Computed values

## Ca2MgRh3 in P63/mmc
MACE-MPA-0 (machine-learned potential) results
average volume per atom: 19 Å³/atom

## (11-20) Zr<sub>4</sub>InC<sub>2</sub>S surface in No. 187, 5.0 Å film
WC results
remark: doubtful: it includes the strain energy of another functional's geometry
surface energy: 2.3 J/m²

## MgNb2S4 in Pnnm, (001) surface, 5.0 Å film
PBEsol+DMFT results
maximum long-time d-shell magnetic moment in the paramagnetic phase: 0.108 Bohr magnetons
highest instantaneous on-site magnetic moment of the d electrons: 1.633 Bohr magnetons

## Ca<sub>4</sub>H<sub>2</sub>F<sub>2</sub>Br<sub>3</sub>Cl in No. 42
rVV10 results
CBM effective mass: 0.61 m_0

## ordered Mg<sub>0.5</sub>Zn<sub>0.5</sub>Ni<sub>2</sub> in No. 216, neutral antisite Ni on the Zn sublattice (Ni<sub>Zn</sub>), 24-atom cell, from the pure elements
r2SCAN+rVV10 results
defect formation energy: 0.8 eV

## In<sub>2</sub>GaAl<sub>3</sub>N<sub>6</sub> in No. 6, Si at the N position (Si<sub>N</sub>) (site 2 of 6), 4.17% Si
PBEsol results
total spin magnetic moment of the cell: 1 Bohr magnetons
largest local magnetic moment (spin contribution): 0.198 Bohr magnetons

## (10-10) Mg<sub>3</sub>Y<sub>2</sub>Au<sub>4</sub> surface in No. 164, 12.3 Å film
HSE06 results
remark: doubtful: the cell's symmetry or starting geometry may have kept it from a lower structure
density of states N(E) averaged over approximately E<sub>F</sub> ± 0.2 eV: 0.460 states/eV per atom

## L21 MnPd<sub>2</sub>Sn
PBEsol results
density of states N(E) averaged over approximately E<sub>F</sub> ± 0.2 eV: 0.463 states/eV per atom
mean Fermi speed: 6.384 10⁵ m/s
spin polarisation in the vicinity of the Fermi level: -18.63 %
largest local magnetic moment (spin contribution): 3.945 Bohr magnetons
lab value: ordered moment = 4.23 μB (for Mn, magnetic and neutron diffraction study)

## SrScAgSeTe2 in Cmcm, (110) surface, 8.1 Å film
HSE06 results
surface energy: 0.5 J/m²

## (110) SrV<sub>3</sub>O<sub>8</sub> surface in No. 12, 9.3 Å film
PBEsol results
valence band maximum below the vacuum level: 5.0 eV

## (110) MgLaAgIn surface in No. 216, 12.9 Å film
optB86b-vdW results
electron work function: 3.6 eV

## Co<sub>3</sub>PtAl<sub>4</sub> in No. 229
PBEsol+DMFT results
maximum long-time d-shell magnetic moment in the paramagnetic phase: 0.358 Bohr magnetons
highest instantaneous on-site magnetic moment of the d electrons: 1.359 Bohr magnetons
m*/m<sub>band</sub>: 1.688